First-principles data

At the r2SCAN meta-GGA level, Ti₂VAlC₂ (P3m1, #156) shows an ab-plane electron-phonon resistivity at 300 K of 30.68 uOhm cm, a ρ_ph(300 K) along c of 140.2 uOhm cm, an electron-phonon coupling strength λ of 0.168 and a 300 K electron mean free path of 8.628 nm.
According to r2SCAN meta-GGA, Mg6InSn (P-6m2) has an ab-plane electron-phonon resistivity at 300 K of 14.29 uOhm cm, a ρ_ph(300 K) along c of 14.39 uOhm cm, an electron-phonon coupling strength λ of 0.414 and a 300 K electron mean free path of 10.75 nm.
According to r2SCAN meta-GGA, Ti₃Cu₄Si₂ (P6̄2m, #189) (remark: doubtful) has an ab-plane electron-phonon resistivity at 300 K of 80.08 uOhm cm, a ρ_ph(300 K) along c of 63.89 uOhm cm, an electron-phonon coupling strength λ of 0.303 and a 300 K electron mean free path of 4.091 nm.
According to DFT (PBEsol), BaPdAlGa (R3m, #160) (remark: doubtful) has an ab-plane electron-phonon resistivity at 300 K of 70.38 uOhm cm, a ρ_ph(300 K) along c of 227.2 uOhm cm, an electron-phonon coupling strength λ of 1.949 and a 300 K electron mean free path of 2.435 nm.
In the lab, unstrained Rh (Fm-3m) shows a resistivity of 4.35 μΩ cm (near 273 K (temperature printed as 237 K)), a resistivity of 4.5 μΩ cm (273 to 373 K) and an electron–phonon coupling constant of 0.27 (empirical, from tunnelling, Tc and specific heat). According to DFT (PBEsol), elemental rhodium (P6₃/mmc, #194) (biaxial ε_∥ = +2%, (0001) plane) has an ab-plane electron-phonon resistivity at 300 K of 9.186 uOhm cm, a ρ_ph(300 K) along c of 8.635 uOhm cm, an electron-phonon coupling strength λ of 0.456 and a 300 K electron mean free path of 5.120 nm.
As measured, unstrained Au (Fm-3m) has a resistivity of 2.4 μΩ cm (300 K) and an electron–phonon coupling constant of 0.13 (femtosecond pump-probe reflectivity). As measured, unstrained Au (fcc, Fm-3m) has a resistivity of 2.3 μΩ cm (293 K). At the DFT (PBEsol) level, gold (Fm3̄m, #225) (uniaxial [111] strain of +0.75%) shows an ab-plane electron-phonon resistivity at 300 K of 2.385 uOhm cm, a ρ_ph(300 K) along c of 2.465 uOhm cm, an electron-phonon coupling strength λ of 0.168 and a 300 K electron mean free path of 36.15 nm.
According to r2SCAN meta-GGA, Mo₄Ag (I4/m, #87) has an ab-plane electron-phonon resistivity at 300 K of 55.85 uOhm cm, a ρ_ph(300 K) along c of 42.05 uOhm cm, an electron-phonon coupling strength λ of 1.060 and a 300 K electron mean free path of 2.492 nm.
At the DFT (PBEsol) level, NiAs-type TiAs (P63/mmc) (at 6 GPa) shows an ab-plane electron-phonon resistivity at 300 K of 46.20 uOhm cm, a ρ_ph(300 K) along c of 24.81 uOhm cm, an electron-phonon coupling strength λ of 0.352 and a 300 K electron mean free path of 3.691 nm.
According to r2SCAN meta-GGA, Sc₃GaO (P6₃/mmc, #194) has an ab-plane electron-phonon resistivity at 300 K of 241.1 uOhm cm, a ρ_ph(300 K) along c of 60.43 uOhm cm, an electron-phonon coupling strength λ of 0.472 and a 300 K electron mean free path of 1.763 nm.
According to r2SCAN meta-GGA, VCuAl2 (P4/mmm) (on the lattice of VPtAl2) has an ab-plane electron-phonon resistivity at 300 K of 11.70 uOhm cm, a ρ_ph(300 K) along c of 10.32 uOhm cm, an electron-phonon coupling strength λ of 0.133 and a 300 K electron mean free path of 17.18 nm.
At the DFT (PBEsol) level, Sc₆Al₂CN (Fm3̄m, #225) (uniaxial [111] strain of -1.2%) shows an ab-plane electron-phonon resistivity at 300 K of 21.73 uOhm cm, a ρ_ph(300 K) along c of 21.72 uOhm cm, an electron-phonon coupling strength λ of 0.105 and a 300 K electron mean free path of 14.41 nm.
In experiments on unstrained IrO2 (rutile, P42/mnm), the resistivity is 28 μΩ cm (single crystal, in the basal plane, 300 K, resistivity) and the resistivity is 49 μΩ cm (single crystal, along c, 300 K, resistivity). According to DFT (PBEsol), rutile iridium(IV) oxide (uniaxial ε_[001] = +3%, ε_⊥ = 0) has an ab-plane electron-phonon resistivity at 300 K of 7.657 uOhm cm, a ρ_ph(300 K) along c of 11.64 uOhm cm, an electron-phonon coupling strength λ of 0.155 and a 300 K electron mean free path of 15.42 nm.
According to r2SCAN meta-GGA, IrCuIn₄ (P4/mmm, #123) has an ab-plane electron-phonon resistivity at 300 K of 9.889 uOhm cm, a ρ_ph(300 K) along c of 11.38 uOhm cm, an electron-phonon coupling strength λ of 0.424 and a 300 K electron mean free path of 10.50 nm.
At the DFT (PBEsol) level, ZrTaC2 (P4mm) shows an ab-plane electron-phonon resistivity at 300 K of 25.71 uOhm cm, a ρ_ph(300 K) along c of 17.85 uOhm cm, an electron-phonon coupling strength λ of 0.634 and a 300 K electron mean free path of 5.402 nm.
At the r2SCAN meta-GGA level, MgZrZn (P4/nmm) shows an ab-plane electron-phonon resistivity at 300 K of 23.61 uOhm cm, a ρ_ph(300 K) along c of 70.96 uOhm cm, an electron-phonon coupling strength λ of 0.540 and a 300 K electron mean free path of 6.714 nm.
At the r2SCAN meta-GGA level, Nb₃CoAl₃Si₂ (P6̄2m, #189) shows an ab-plane electron-phonon resistivity at 300 K of 62.35 uOhm cm, a ρ_ph(300 K) along c of 36.83 uOhm cm, an electron-phonon coupling strength λ of 0.300 and a 300 K electron mean free path of 5.279 nm.
At the DFT (PBEsol) level, CaScAs (P4/nmm) (remark: doubtful) shows an ab-plane electron-phonon resistivity at 300 K of 77.52 uOhm cm, a ρ_ph(300 K) along c of 124.3 uOhm cm, an electron-phonon coupling strength λ of 0.569 and a 300 K electron mean free path of 3.819 nm.
According to r2SCAN meta-GGA, HfV3Si2C2 (P3m1) has an ab-plane electron-phonon resistivity at 300 K of 38.08 uOhm cm, a ρ_ph(300 K) along c of 72.35 uOhm cm, an electron-phonon coupling strength λ of 0.547 and a 300 K electron mean free path of 5.056 nm.
According to r2SCAN meta-GGA, Mg₃ZrIr₄ (P4/mmm, #123) (keeping the Mg₃TaIr₄ lattice) has an ab-plane electron-phonon resistivity at 300 K of 4.396 uOhm cm, a ρ_ph(300 K) along c of 3.700 uOhm cm, an electron-phonon coupling strength λ of 0.146 and a 300 K electron mean free path of 28.19 nm.
According to DFT (PBEsol), HfNi2Si2 (I4/mmm) has an ab-plane electron-phonon resistivity at 300 K of 15.23 uOhm cm, a ρ_ph(300 K) along c of 8.443 uOhm cm, an electron-phonon coupling strength λ of 0.290 and a 300 K electron mean free path of 8.784 nm.
At the r2SCAN meta-GGA level, TiPdP (P6̄2m, #189) (remark: doubtful) shows an ab-plane electron-phonon resistivity at 300 K of 155.8 uOhm cm, a ρ_ph(300 K) along c of 150.9 uOhm cm, an electron-phonon coupling strength λ of 0.907 and a 300 K electron mean free path of 1.496 nm.
According to r2SCAN meta-GGA, Sr2Cu2GeSi (P4mm) has an ab-plane electron-phonon resistivity at 300 K of 20.04 uOhm cm, a ρ_ph(300 K) along c of 192.3 uOhm cm, an electron-phonon coupling strength λ of 0.389 and a 300 K electron mean free path of 6.605 nm.
At the r2SCAN meta-GGA level, ZrTi₂CuO (I4/mcm, #140) (keeping the ZrTi₂PdO lattice) shows an ab-plane electron-phonon resistivity at 300 K of 120.0 uOhm cm, a ρ_ph(300 K) along c of 77.34 uOhm cm, an electron-phonon coupling strength λ of 0.604 and a 300 K electron mean free path of 1.649 nm.
According to r2SCAN meta-GGA, Au₆In (P4/mmm, #123) (keeping the Au₆Ag lattice) has an ab-plane electron-phonon resistivity at 300 K of 12.08 uOhm cm, a ρ_ph(300 K) along c of 11.33 uOhm cm, an electron-phonon coupling strength λ of 0.424 and a 300 K electron mean free path of 11.46 nm.
Experiment gives ZrV2 (Laves phase, Fd-3m) an electron–phonon coupling constant of 0.88. According to DFT (PBEsol), ZrV₂ (I4/mmm, #139) has an ab-plane electron-phonon resistivity at 300 K of 50.95 uOhm cm, a ρ_ph(300 K) along c of 75.26 uOhm cm, an electron-phonon coupling strength λ of 1.138 and a 300 K electron mean free path of 1.599 nm.
At the r2SCAN meta-GGA level, Zr₂AgAl (P4/mmm, #123) shows an ab-plane electron-phonon resistivity at 300 K of 29.00 uOhm cm, a ρ_ph(300 K) along c of 56.99 uOhm cm, an electron-phonon coupling strength λ of 0.601 and a 300 K electron mean free path of 4.211 nm.
According to r2SCAN meta-GGA, Lu3Sb2S (P-3m1) (on the lattice of Sc3Sb2S) has an ab-plane electron-phonon resistivity at 300 K of 23.72 uOhm cm, a ρ_ph(300 K) along c of 47.43 uOhm cm, an electron-phonon coupling strength λ of 0.310 and a 300 K electron mean free path of 9.302 nm.
At the r2SCAN meta-GGA level, CoCuAl4 (R-3m) shows an ab-plane electron-phonon resistivity at 300 K of 8.656 uOhm cm, a ρ_ph(300 K) along c of 12.64 uOhm cm, an electron-phonon coupling strength λ of 0.340 and a 300 K electron mean free path of 10.80 nm.
At the r2SCAN meta-GGA level, BaSrAgZn (R3m, #160) shows an ab-plane electron-phonon resistivity at 300 K of 36.64 uOhm cm, a ρ_ph(300 K) along c of 40.26 uOhm cm, an electron-phonon coupling strength λ of 0.382 and a 300 K electron mean free path of 5.828 nm.
At the DFT (PBEsol) level, YRh₂NiB (P4/mmm, #123) (remark: doubtful) shows an ab-plane electron-phonon resistivity at 300 K of 9.800 uOhm cm, a ρ_ph(300 K) along c of 18.66 uOhm cm, an electron-phonon coupling strength λ of 0.058 and a 300 K electron mean free path of 102.9 nm.
At the r2SCAN meta-GGA level, ZrTa3Al2C2 (P3m1) shows an ab-plane electron-phonon resistivity at 300 K of 16.34 uOhm cm, a ρ_ph(300 K) along c of 67.01 uOhm cm, an electron-phonon coupling strength λ of 0.314 and a 300 K electron mean free path of 8.398 nm.
According to r2SCAN meta-GGA, TiPS (P4/nmm, #129) has an ab-plane electron-phonon resistivity at 300 K of 36.69 uOhm cm, a ρ_ph(300 K) along c of 208.3 uOhm cm, an electron-phonon coupling strength λ of 0.803 and a 300 K electron mean free path of 2.876 nm.